Calculated properties

hexagonal WSTe (P6$_{3}$mc, No. 186)
functional: rev-vdW-DF2
B$_{0}$: 53 GPa

Ca3ScPt4 (P4/mmm)
functional: PBEsol
B$_{0}$: 90 GPa

tetragonal Sc$_{5}$SiTe$_{4}$ (I4/m, No. 87)
functional: PET-OMAD-S (machine-learned potential)
B$_{0}$: 69 GPa

Cd6SSe2Te3 (Pm)
functional: PET-OMAD-S (machine-learned potential)
B$_{0}$: 46 GPa

TaCo3 (I4/mmm), on the lattice of TaIr3
functional: PBEsol
B$_{0}$: 65 GPa

Y3Ni4Sn4 (Immm)
functional: PBEsol
B$_{0}$: 106 GPa

Al8Pb (I4/mmm)
functional: PET-MAD-S 1.6 (machine-learned potential)
B$_{0}$: 77 GPa

rhombohedral Mg$_{3}$Pt$_{2}$In$_{2}$ (R$\bar{3}$m, No. 166)
functional: r²SCAN
B$_{0}$: 97 GPa

rhombohedral Sc$_{6}$Zn$_{7}$ (R$\bar{3}$m, No. 166)
functional: PBEsol
B$_{0}$: 80 GPa

trigonal ordered In$_{0.5}$Al$_{0.5}$P$_{0.5}$As$_{0.5}$ (P3m1, No. 156)
functional: PET-MAD-S 1.6+D3(BJ) (machine-learned potential)
B$_{0}$: 68 GPa

tetragonal Cu$_{3}$AsTe$_{4}$ (I$\bar{4}$2m, No. 121)
functional: PET-OMat-S (machine-learned potential)
B$_{0}$: 53 GPa

9R-ZnS
functional: PBEsol
B$_{0}$: 79 GPa
experiment: ZnS (sphalerite, F-43m): bulk modulus = 75.2 GPa (adiabatic)

tetragonal ordered CsBaP$_{0.5}$As$_{0.5}$ (P4mm, No. 99)
functional: MACE-MPA-0 (machine-learned potential)
B$_{0}$: 13 GPa

trigonal Al$_{2}$WO$_{6}$ (P$\bar{3}$1m, No. 162)
functional: PBEsol
B$_{0}$: 257 GPa

trigonal KTlZn$_{2}$As$_{2}$ (P$\bar{3}$m1, No. 164)
functional: SevenNet-l3i5 (machine-learned potential)
B$_{0}$: 27 GPa

rhombohedral Co$_{3}$AsO$_{8}$ (R$\bar{3}$m, No. 166)
functional: PET-OMat-S (machine-learned potential)
B$_{0}$: 101 GPa

Rb2CdPbTe4 (I-42m)
functional: r²SCAN
B$_{0}$: 17 GPa

triclinic CdAuF$_{5}$ (P$\bar{1}$, No. 2), lattice parameters set to CaAuF$_{5}$ values
functional: PBEsol
B$_{0}$: 18 GPa

tetragonal MnNiZn$_{2}$ (I4/mmm, No. 139), at a pressure of 3 GPa
functional: r²SCAN
B$_{0}$: 138 GPa

hexagonal Pd$_{5}$AuSn$_{3}$ (P6$_{3}$/mcm, No. 193)
functional: PET-OMAD-S (machine-learned potential)
B$_{0}$: 145 GPa

rhombohedral Cs$_{2}$LuScS$_{4}$ (R$\bar{3}$m, No. 166)
functional: SevenNet-0 (machine-learned potential)
B$_{0}$: 43 GPa

cubic K$_{2}$SiH$_{6}$ (Fm$\bar{3}$m, No. 225)
functional: PET-MAD-S 1.6 (machine-learned potential)
B$_{0}$: 21 GPa

hexagonal ordered Mo$_{0.5}$W$_{0.5}$C (P$\bar{6}$m2, No. 187), lattice parameters set to NbMoC$_{2}$ values
functional: r²SCAN
B$_{0}$: 306 GPa
experiment: Mo0.5W0.5C (alloy, P-6m2): bulk modulus = 399.9 GPa (in situ high-pressure XRD)

orthorhombic ordered Ta$_{1.5}$Nb$_{1.5}$Pt (Pmm2, No. 25)
functional: PBEsol
B$_{0}$: 233 GPa